Calculated properties

With r2SCAN, we obtain for rhombohedral Li2Pd2Sn [R3m, #160] a formation energy of -0.57 eV/atom.
With HSE06+D3, we obtain for orthorhombic SrBiO2Cl [Cmcm, #63] a calculated smallest valence-to-conduction band separation at the same k-point of 4.72 eV, a calculated band gap with SOC of 4.34 eV, a D_calc of 6.37 g/cc and an E_hull (compound itself excluded from the hull) of -57 meV atom⁻¹. In experiments on SrBiO2Cl (Cmcm), the band gap is 3.5 eV (powder).
With r2SCAN, we obtain for orthorhombic VCrB2 [Amm2, #38] a formation energy of -0.67 eV/atom.
With r²SCAN+rVV10, we obtain for trigonal Ca3Mg3N4 [P3m1, #156] a formation energy of -0.97 eV/atom.